At the r²SCAN level, SrF₂ in P4₂/mnm, tetragonal shows a volume of 19.4 Å³ per atom. In experiments on SrF2 (Fm-3m), the volume is 16.26 Å³/atom (diffraction). According to TPSS, FePtAl₂ in P4/mmm, tetragonal has a DOS near EF (about ±0.2 eV) of 0.220 states/eV per atom and a ⟨vF⟩ of 5.743 10⁵ m/s. According to r²SCAN, LuSc₂In₂N₅ in Imm2, orthorhombic (remark: without LO-TO splitting) has a highest phonon wavenumber at q = 0 (without LO–TO splitting) of 612 cm⁻¹. At the r²SCAN level, Cs₃NaMoWO₈ in P3m1, trigonal shows a volume of 20.6 Å³ per atom. According to BLYP, SrCu₂ in I4₁/amd, tetragonal has a volume of 23.9 Å³ per atom. At the mBEEF level, YScAl₂N₄ in P2/m, monoclinic (+1.2% biaxial strain in the (001) plane) shows a calculated band-gap energy of 1.18 eV. According to HSE06, CsKAu₂Se₂ in Amm2, orthorhombic has a calculated band-gap energy of 2.53 eV. According to GGA-PBEsol, Au3AlGa2O6 in C2/m (on the lattice of Ag3AlGa2O6) has a lowest ω_opt(Γ) (< 0 if imaginary) of 102.9 cm⁻¹. According to LDA, TaRuNiCu in Pmmm, orthorhombic (-1.6% biaxial strain in the (001) plane) has a volume of 12.5 Å³ per atom. At the DD-PBE0 level, BeCdO₂ in I4̄2d, tetragonal (+2% uniaxial strain along [100], other dimensions held) shows a calculated band-gap energy of 3.14 eV. At the HSE06 level, cristobalite-type AlPO4 in I-4 (-1% biaxial strain in the (001) plane) shows a calculated Eg (direct) of 7.584 eV, an E_strain of 0.627 meV per atom and a mean biaxial stress (tension positive) of -0.385 GPa. According to LDA, AlB₂N₂P in I4̄m2, tetragonal (-1.5% uniaxial strain along [001]) has a calculated Eg (direct) of 1.312 eV.